Computed values

TaSbO4 (Cc); r2SCAN, of the electrons alone, at long wavelengths; real part of the refractive index 2.310; optical anisotropy Δn 0.162 [experiment: TaSbO4 (stibiotantalite, Pna21): refractive index 2.404 (at 589 nm, middle principal value, natural mineral), size of the birefringence 0.08 (single crystal, at 589 nm)]
strontium gallogermanate (P321); r2SCAN, of the electrons alone, at long wavelengths; real part of the refractive index 1.822; optical anisotropy Δn 0.017
Li₁₀Sc₃TeBr₁₇ (P1); r2SCAN, of the electrons alone, at long wavelengths; real part of the refractive index 1.892; optical anisotropy Δn 0.081
kyawthuite (bismuth antimonate) (C2/c); r2SCAN, of the electrons alone, at long wavelengths; real part of the refractive index 2.230; optical anisotropy Δn 0.112
KCu₃S₂ (C2/m); r2SCAN, of the electrons alone; real part of the refractive index 2.680
B2 common salt (Pm3̄m); r2SCAN, of the electrons alone, at long wavelengths; real part of the refractive index 1.606; optical anisotropy Δn 0.000 [experiment: NaCl (halite, cubic, Fm-3m): refractive index 1.544 (at 589 nm)]
NaGaS2 (I4/mcm); r2SCAN, of the electrons alone, at long wavelengths; real part of the refractive index 2.201; optical anisotropy Δn 0.282
trisodium niobate (R3m); r2SCAN, of the electrons alone, at long wavelengths; real part of the refractive index 1.738; optical anisotropy Δn 0.008
Rb₃LuGe₃O₉ (Pna2₁); r2SCAN, of the electrons alone, at long wavelengths; real part of the refractive index 1.639; optical anisotropy Δn 0.002
V₄MoO₁₃ (P1); r2SCAN, of the electrons alone, at long wavelengths; real part of the refractive index 2.267; optical anisotropy Δn 0.484
KAu₃S₂ (P6₃/mmc); r2SCAN, of the electrons alone; real part of the refractive index 2.230; optical anisotropy Δn 0.589
Li2Dy3O(BO3)3 (P1); r2SCAN, of the electrons alone, at long wavelengths; real part of the refractive index 1.773; optical anisotropy Δn 0.078
divanadium pentoxide (C2); r2SCAN, of the electrons alone, at long wavelengths; real part of the refractive index 2.618; optical anisotropy Δn 0.036 [experiment: V2O5 (Pmmn): refractive index 2.42]
PbBeGeO₄ (I4̄); HSE06, of the electrons alone, at long wavelengths; real part of the refractive index 1.927; optical anisotropy Δn 0.040
titanium(IV) oxyhydroxide (Pbam); r2SCAN, of the electrons alone, at long wavelengths; real part of the refractive index 2.256; optical anisotropy Δn 0.857
LiReO4 (C2/m); r2SCAN, of the electrons alone, at long wavelengths; real part of the refractive index 1.680; optical anisotropy Δn 0.016
Hg2Nb2O7 (Fd-3m); r2SCAN, of the electrons alone, at long wavelengths; real part of the refractive index 2.628; optical anisotropy Δn 0.000
Zn₂(TeO₃)Cl₂ (Pccn); r2SCAN, of the electrons alone, at long wavelengths; real part of the refractive index 1.840; optical anisotropy Δn 0.030
scandium orthoaluminate (R3̄); r2SCAN, of the electrons alone, at long wavelengths; real part of the refractive index 1.960; optical anisotropy Δn 0.050
orthorhombic Ba2SiO4 (Pnma); r2SCAN, of the electrons alone, at long wavelengths; real part of the refractive index 1.829; optical anisotropy Δn 0.029 [experiment: refractive index 1.81 (at 589 nm, least principal value, immersion)]
AgBC4N4 (P-43m); r2SCAN, of the electrons alone, at long wavelengths; real part of the refractive index 1.561; optical anisotropy Δn 0.000
TlPaO₄ (R3̄m); r2SCAN, of the electrons alone, at long wavelengths; real part of the refractive index 2.536; optical anisotropy Δn 0.098
BeTh(BO₃)₂ (C2/c); r2SCAN, of the electrons alone, at long wavelengths; real part of the refractive index 1.854; optical anisotropy Δn 0.085
PbYBiSe₄ (P2/m); r2SCAN, of the electrons alone, at long wavelengths; real part of the refractive index 3.683; optical anisotropy Δn 0.115